DFT results

We ran WC on cubic K$_{3}$SeH (Pm$\bar{3}$m) and found that its atomic volume is 26 Å3/atom.

We ran GFN1-xTB (tight binding) on InGa3Al2As6 (Pmm2) and found that its atomic volume is 23 Å3/atom.

In the lab, unstrained SrNbNO2 (alloy, I4/mcm) shows a band gap of 1.9 eV (optical absorption edge). When tetragonal SrNbNO$_{2}$ (I4cm) (uniaxially strained by +0.5% along [110]) is calculated with GGA-PBEsol, the calculated minimum vertical band gap is 1.184 eV.

When hexagonal VZn$_{3}$ (P6$_{3}$/mmc) is calculated with HSE (remark: doubtful: it includes the strain energy of another functional's geometry), the total energy with respect to the Pm$\bar{3}$m structure is -14.02 meV/atom.

When tetragonal Sr$_{3}$PbSe$_{4}$ (P4/mmm) (biaxially strained by -1% in the (001) plane) is calculated with SevenNet-0+D3(BJ) (machine-learned potential), the atomic volume is 29 Å3/atom.

When hexagonal Y$_{2}$S (P6$_{3}$mc) is calculated with r²SCAN (remark: doubtful), the room-temperature resistivity is 133 uOhm cm.

We ran r²SCAN on ZrPd2O6 (P-31m) (+1% uniaxial strain along [1-100], other dimensions held) and found that its frequency of the lowest Γ-point optical mode (negative values denote imaginary frequencies) is 192.5 1/cm, its ⟨ε$_{∞}$⟩ is 8.846 and its n$_{∞}$ (orientational average) is 2.974.

When Cd2GeSiP4 (I-4) is calculated with PET-MAD-S 1.6 (machine-learned potential), the bulk modulus is 73 GPa.